Crystal  Space group  Theory  K_0 [GPa]  experimental value
Mo4YNa5O16  I4_1/a  r2SCAN  56  -
C10H12N4O5S  P1  r2SCAN+rVV10  20  -
In2Pd8As  P4/mmm  r2SCAN  161  -
Rh3Pt5  P4/mmm  r2SCAN  256  -
Y4LaCa  C2/m  r2SCAN  33  -
Au6Sr2Si3  P-62m  r2SCAN  83  -
La2ZnNiO6  R-3  r2SCAN+U  175  -
CoYB5O10  P2_1/c  r2SCAN+U  163  -
HgK6Se4  P6_3mc  r2SCAN+rVV10  21  -
Zn2Mg2CsP3  Pmmm  r2SCAN  38  -
Ni2LaBa  Amm2  r2SCAN  22  -
Ba2ZnMoO6  Fm-3m  r2SCAN  141  -
ZnCdTeSe  R3m  r2SCAN+rVV10  50  -
Al3Au4MgY2  P-4m2  r2SCAN  101  -
Al5Ag2Ba  Immm  r2SCAN  71  -
NaCl-type thorium monophosphide  -  r2SCAN  117  bulk modulus 137 GPa (high-pressure X-ray diffraction)